| Crystal | Space group | Case | Functional | Average volume per atom [Å3/atom] | experimental value |
|---|---|---|---|---|---|
| F6LaRh | R-3, no. 148 | - | r2SCAN | 15.5 | - |
| CuAu-ordered In0.5Al0.5As | - | - | r2SCAN | 25.5 | - |
| Bi10Te3 | R-3m, no. 166 | - | r2SCAN+rVV10 | 35.3 | - |
| C3Te2Y6 | C2/m, no. 12 | - | r2SCAN+rVV10 | 23.3 | - |
| orthorhombic PW | - | - | r2SCAN | 14.5 | volume = 14.39 Å³/atom (diffraction) |
| BCo3O5 | Pbam, no. 55 | - | r2SCAN+U | 9.2 | volume = 9.17 Å³/atom (diffraction) |
| Se4V5 | I4/m, no. 87 | non-spin-polarized | r2SCAN | 17.0 | - |
| Al4Mn | I4/m, no. 87 | - | r2SCAN | 14.8 | - |
| HfSSi | P4/nmm, no. 129 | - | r2SCAN | 16.6 | volume = 16.52 Å³/atom (diffraction) |
| rhombohedral CuFeO2 | - | - | r2SCAN+U+rVV10 | 11.3 | volume = 11.41 Å³/atom (diffraction) |
| GaNOZn | Pmc21, no. 26 | - | HSE06 | 11.8 | - |
| ScMgNb | P4/nmm | - | r2SCAN | 21.7 | - |
| AgMg4Zn | I422, no. 97 | - | r2SCAN | 19.9 | - |
| N4Sc5 | R-3m, no. 166 | - | r2SCAN | 12.9 | - |
| CSi3Y5 | P63/mcm, no. 193 | - | r2SCAN | 22.2 | - |
| Ba2La2Se5 | Cmce, no. 64 | - | r2SCAN+rVV10 | 30.2 | - |
| Y3NiSn2 | Pnma | - | r2SCAN+rVV10 | 25.2 | - |
| rock-salt LaP | - | - | r2SCAN+rVV10 | 27.7 | volume = 27.34 Å³/atom (diffraction) |
| Mn7N2Zn | P4/mmm, no. 123 | - | r2SCAN | 12.1 | - |
| Ta2NbB4 | Immm | - | r2SCAN | 10.4 | - |
| Ba3FeMoO7 | I4mm | - | r2SCAN+U | 14.9 | - |
| CGa3N3Si | Pm, no. 6 | - | r2SCAN | 11.0 | - |
| Co6LaSi4 | P-6m2, no. 187 | - | r2SCAN | 12.6 | - |
| BCV2 | Cmcm, no. 63 | - | r2SCAN | 9.1 | - |
| AgCaF6La | P-6, no. 174 | - | r2SCAN | 13.7 | - |
| AlCY3 | Pm-3m, no. 221 | - | r2SCAN | 23.3 | - |
| Ta3AlC | Cmcm | - | r2SCAN+rVV10 | 14.7 | - |
| N3Sc4Sn | P63/mmc, no. 194 | - | r2SCAN | 14.1 | - |
| N4Sc3Ta | P2/c, no. 13 | - | r2SCAN | 11.0 | - |
| C3Nb2Zr | Immm, no. 71 | - | r2SCAN | 11.8 | - |
| HfO4Rb4 | P21/c, no. 14 | - | r2SCAN | 22.8 | - |
| CaSi2O5 | P-1 | - | r2SCAN | 10.3 | CaSi2O5 (C2/c): volume = 10.00 Å³/atom (diffraction) |